Simulation summary

Rb4FrF5 [C2/m] by r2SCAN meta-GGA → V/N 23.7 Å³ per atom
ScY2La9 [P4/mmm] by r2SCAN meta-GGA → V/N 36.8 Å³ per atom
Cs2Te3 [Cmc21] by r2SCAN+rVV10 → V/N 44.6 Å³ per atom
ZnPd4Ca2Si3 [P-4m2] by r2SCAN meta-GGA → V/N 17.7 Å³ per atom
C2H8Cl3MnN [P21/c] by r2SCAN+rVV10 → V/N 11.7 Å³ per atom
Al3Mo4Ti2C3 [C2/c] by r2SCAN meta-GGA → V/N 13.3 Å³ per atom
CsCu2Mn3Te6 [C2/m] by r2SCAN+rVV10 → V/N 26.8 Å³ per atom
ZnAg3Ba [P63/mmc] by r2SCAN meta-GGA → V/N 23.7 Å³ per atom
C2H8Br2CdN4S2 [Pnma] by r2SCAN+rVV10 → V/N 13.2 Å³ per atom
TlFr2SbBr6 [Fm-3m] by r2SCAN+rVV10 → V/N 40.1 Å³ per atom
SnSr4S5 [I4] by r2SCAN+rVV10 → V/N 26.9 Å³ per atom
AgRh5Se8 [F-43m] by r2SCAN meta-GGA → V/N 20.4 Å³ per atom
Ga2Yb [P6/mmm] by r2SCAN meta-GGA → V/N 20.4 Å³ per atom [experiment: Ga2Yb (P63/mmc): volume 20.60 Å³/atom (293 K, diffraction)]
Sn2TlCs2Br7 [I4/mmm] by r2SCAN+rVV10 → V/N 39.6 Å³ per atom
Sc2Pd9Sn [P4/mmm] by r2SCAN meta-GGA → V/N 15.8 Å³ per atom
RhCs2OCl5 [Cmcm] by r2SCAN+rVV10 → V/N 27.3 Å³ per atom
NpTlK2F8 [I-4m2] by r2SCAN meta-GGA → V/N 17.6 Å³ per atom
OsTlBr6 [C2/c] by r2SCAN+rVV10 → V/N 30.4 Å³ per atom
Mg14NiFeO16 [P4/mmm] by r2SCAN+U → V/N 9.3 Å³ per atom
C30H30ClNO6S [P1] by r2SCAN+rVV10 → V/N 9.8 Å³ per atom
ZnCuIr [C2/m] by r2SCAN meta-GGA → V/N 13.1 Å³ per atom
C13H13NO4 [C2] by r2SCAN+rVV10 → V/N 9.5 Å³ per atom
Ca3NCl3 [P21/m] by r2SCAN meta-GGA → V/N 22.4 Å³ per atom
MgAgRbSe2 [Cmme] by r2SCAN+rVV10 → V/N 27.9 Å³ per atom